DFT results

At the DFT (r2SCAN) level, a neutral O vacancy in a sheet of CuAsO2 (32-atom cell) shows a computed largest energy gap near the Fermi level of 1.994 eV and a computed energy of the lowest unoccupied state relative to the highest occupied state of 1.994 eV.
According to hybrid DFT (HSE06), a Ga dopant on a Be site (Ga_Be) in wurtzite-derived BeN₂Si (1/8 substitution) has a computed largest energy gap near the Fermi level of 4.015 eV, a computed energy of the lowest unoccupied state relative to the highest occupied state of 1.404 eV, a total spin moment per cell of 1 μ_B and a maximum local spin moment of 0.109 μ_B.
At the mTASK level, a Te dopant on a P site (Te_P) in trigonal AsHgP [P3m1] (1/9 substitution) shows a computed largest energy gap near the Fermi level of 0.602 eV and a computed energy of the lowest unoccupied state relative to the highest occupied state of 0.000 eV.
At the DD-r2SCANH level, a Sn dopant on a Bi site (Sn_Bi) in rhombohedral BiCsNaTl [R3m] (1/8 substitution) shows a computed largest energy gap near the Fermi level of 0.270 eV, a total spin moment per cell of 1 μ_B and a maximum local spin moment of 0.230 μ_B.
According to DD-r2SCANH, Na substituting for Li in LiNbO2 [P63/mmc] (1 in 8) has a computed largest energy gap near the Fermi level of 2.439 eV and a computed energy of the lowest unoccupied state relative to the highest occupied state of 2.439 eV.
According to MVS, tetragonal Na₄NpO₅ [I4/m] (remark: doubtful) has a computed largest energy gap near the Fermi level of 2.746 eV.
As measured, undoped BAs (zincblende, F-43m) has a band gap of 1.82 eV. According to GW (G0W0 from HSE06), Bi substituting for As in cubic BAs [F-43m] (1 in 27) has a computed largest energy gap near the Fermi level of 1.835 eV and a computed energy of the lowest unoccupied state relative to the highest occupied state of 1.835 eV.
At the r2SCAN0 level, a neutral F vacancy (5-fold site) in Ba2CuF6 [Cmce] (36-atom cell) (remark: doubtful) shows a computed largest energy gap near the Fermi level of 2.690 eV.
According to HSEsol, monoclinic B₃Cd₅FO₉ [Cm] has a computed largest energy gap near the Fermi level of 3.265 eV and a computed energy of the lowest unoccupied state relative to the highest occupied state of 3.265 eV.
Experimentally, undoped MgO3Ti (R-3) has a band gap of 3.7 eV (298 K). At the hybrid DFT (HSE06) level, an Au dopant on a Ti site (Au_Ti) in geikielite (MgO₃Ti) [R3̄] (1/14 substitution) shows a computed largest energy gap near the Fermi level of 1.898 eV, a computed energy of the lowest unoccupied state relative to the highest occupied state of 1.065 eV, a total spin moment per cell of 1 μ_B and a maximum local spin moment of 0.388 μ_B.
According to hybrid DFT (HSE06), a Bi dopant on a Sn site (Bi_Sn) in orthorhombic Ca₂SnTe₃ [Immm] (dopant: Bi, 20%) has a computed largest energy gap near the Fermi level of 1.142 eV and a computed energy of the lowest unoccupied state relative to the highest occupied state of 0.000 eV.
According to r2SCAN0, an As dopant on a Nb site (As_Nb) in monoclinic KNbO₃ [Pm] (1/8 substitution) (remark: doubtful: the cells may differ in a second way, such as a distortion that only some of them made, so their differences needn't come from the stated change) has a computed largest energy gap near the Fermi level of 4.141 eV and a computed energy of the lowest unoccupied state relative to the highest occupied state of 4.141 eV.
According to DFT (PBEsol), La substituting for Ba in Ba2CaS3 [P-3m1] (12.5% La) has a computed largest energy gap near the Fermi level of 1.775 eV and a computed energy of the lowest unoccupied state relative to the highest occupied state of 0.000 eV.
According to hybrid DFT (HSE06), a Sn dopant on an In site (Sn_In) in orthorhombic AlBIn₂Sb₄ [Pmm2] (1/8 substitution) has a computed largest energy gap near the Fermi level of 0.297 eV and a computed energy of the lowest unoccupied state relative to the highest occupied state of 0.000 eV.
At the hybrid DFT (HSE06) level, a neutral Cr-site vacancy (V_Cr) in rhombohedral Cr₂K₂O₈Sr [R3̄m] (calculated in a cell of 26 atoms) (remark: doubtful: the cell's symmetry or starting geometry may have kept it from a lower structure) shows a computed largest energy gap near the Fermi level of 3.014 eV, a computed energy of the lowest unoccupied state relative to the highest occupied state of 3.014 eV, a total spin moment per cell of 6 μ_B and a maximum local spin moment of 1.535 μ_B.
At the hybrid DFT (HSE06) level, tetragonal BaBr₂F₈ [I4̄] shows a computed largest energy gap near the Fermi level of 5.225 eV and a computed energy of the lowest unoccupied state relative to the highest occupied state of 5.225 eV.
At the hybrid DFT (HSE06) level, a neutral P-site vacancy (V_P) in hexagonal LiPSr [P6₃/mmc] (calculated in a cell of 24 atoms) shows a computed largest energy gap near the Fermi level of 1.089 eV, a computed energy of the lowest unoccupied state relative to the highest occupied state of 0.000 eV, a total spin moment per cell of 1 μ_B and a maximum local spin moment of 0.026 μ_B.
Experimentally, undoped As2SSe2 (amorphous) has an optical gap of 1.62 eV (298 K, glass; edge at 15% transmission, 0.178 cm thick (absorption about 8 cm-1), optical transmission). At the HSE06+D3(BJ) level, a Cd dopant on an As site (Cd_As) (6-fold site) in monoclinic As₂SSe₂ [C2/m] (1/12 substitution) shows a computed largest energy gap near the Fermi level of 1.261 eV and a computed energy of the lowest unoccupied state relative to the highest occupied state of 0.000 eV.
At the DFT (PBEsol) level, a Tl dopant on a Hg site (Tl_Hg) in cubic ordered Mg₀.₇₅Hg₀.₂₅Se [P4̄3m] (1/4 substitution) shows a computed largest energy gap near the Fermi level of 0.850 eV and a computed energy of the lowest unoccupied state relative to the highest occupied state of 0.000 eV.
Measurements on undoped Cu2MgS4Si (Pmn21) find a band gap of 3.2 eV (powder, UV/Vis/NIR diffuse reflectance). According to DFT (r2SCAN), an Ag dopant on a Cu site (Ag_Cu) in orthorhombic Cu₂MgS₄Si [Pmn2₁] (1/8 substitution) has a computed largest energy gap near the Fermi level of 2.159 eV and a computed energy of the lowest unoccupied state relative to the highest occupied state of 2.159 eV.
At the mBJ level, monoclinic GaIn₂P₃ [P2₁] shows a computed largest energy gap near the Fermi level of 1.884 eV and a computed energy of the lowest unoccupied state relative to the highest occupied state of 1.884 eV.
Experimentally, undoped BaCrO4 (Pnma) has a band gap of 2.6 eV. At the TPSSh level, a Sr dopant on a Ba site (Sr_Ba) in tetragonal BaCrO₄ [I4₁/amd] (1/6 substitution) shows a computed largest energy gap near the Fermi level of 3.319 eV and a computed energy of the lowest unoccupied state relative to the highest occupied state of 3.319 eV.
According to DFT (r2SCAN), a neutral Au antisite on the As site (Au_As) in rhombohedral As₂AuCs₃K₂ [R3̄m] (calculated in a cell of 32 atoms) has a computed largest energy gap near the Fermi level of 0.589 eV and a computed energy of the lowest unoccupied state relative to the highest occupied state of 0.343 eV.
At the DFT (r2SCAN) level, a neutral Li antisite on the Cd site (Li_Cd) (next to 6 Li, 3 P and 1 Sb) in rhombohedral ordered LiCdP₀.₅Sb₀.₅ [R3m] (calculated in a cell of 24 atoms) shows a computed largest energy gap near the Fermi level of 0.502 eV and a computed energy of the lowest unoccupied state relative to the highest occupied state of 0.000 eV.